DFT results

Task: estimate the LDA result for S incorporated on the N sublattice (site 4 of 6) in ScGa$_2$Al$_3$N$_6$ (space group P3m1, no. 156) (1/18 substitution).
Answer: net spin moment of the cell 0.920 μB and largest spin moment on one atom 0.101 μB

Task: estimate the HLE16 result for CuAsF5 (space group C2/c) (remark: not the ground state).
Answer: largest spin moment on one atom 0.000 μB

Task: estimate the PBEsol result for ordered Cu$_2$SnTe$_{2.5}$S$_{0.5}$ (space group P1, no. 1).
Answer: volume 26 Å³ per atom

Q: What does LDA give for a neutral Ga-site vacancy in In$_3$Ga$_2$AlAs$_6$ (space group Pmm2, no. 25) (24-atom supercell, referenced to the pure elements) (remark: doubtful: it includes the strain energy of another functional's geometry)?
A: The formation energy is 3.4 eV.

Task: estimate the PBEsol result for neutral Cu on the Ti site (next to 8 Al and 4 Ti) in Ti$_5$Cu$_2$Al$_3$ (space group P$\bar{1}$, no. 2) (30-site supercell).
Answer: density of states within about 0.4 eV of the Fermi level 0.891 states/eV per atom

Task: estimate the rVV10 result for Ta substituting for V (site 2 of 2) in Mo2V2S3Se5 (space group Pm) (1 in 4).
Answer: substitution energy -0.4 eV

Q: What does BEEF-vdW give for Zr2NbAu (space group P4/mmm)?
A: The density of states within about 0.4 eV of the Fermi level is 1.044 states/eV per atom.

Task: estimate the LDA result for Mn incorporated on the Ag sublattice (5-fold site) in silver dimolybdate (space group P$\bar{1}$, no. 2) (1/8 substitution) (remark: doubtful: the moment doesn't fit the electron count, so bands are partly filled on this k-mesh).
Answer: theoretical widest gap near the Fermi level 0.755 eV and theoretical gap between filled and empty levels 0.000 eV
Experimentally, undoped Ag2Mo2O7 (P-1) has a band gap of 2.63 eV (diffuse reflectance).

Task: estimate the PBEsol result for neutral interstitial H in La$_2$O (space group P4/mmm, no. 123) (24-site supercell).
Answer: density of states within about 0.4 eV of the Fermi level 0.847 states/eV per atom

Task: estimate the PBEsol result for a neutral Zr-site vacancy (site 2 of 4) in HfZr$_4$TiN$_6$ (space group P3m1, no. 156) (36-site supercell).
Answer: density of states within about 0.4 eV of the Fermi level 0.314 states/eV per atom

Q: What does HSE06 give for neutral Si on the Hf site in HfSiC$_2$ (space group Pmc2$_1$, no. 26) (32-site supercell)?
A: The theoretical widest gap near the Fermi level is 1.105 eV and the theoretical gap between filled and empty levels is 1.105 eV.

Q: What does DSH give for a neutral Li interstitial in CsLaPbF6 (space group P3) (27-atom cell) (remark: doubtful: a hybrid seldom loses a moment, so this one has probably kept a false state from its start)?
A: The theoretical widest gap near the Fermi level is 5.839 eV, the theoretical gap between filled and empty levels is 0.000 eV, the net spin moment of the cell is 0.000 μB and the largest spin moment on one atom is 0.000 μB.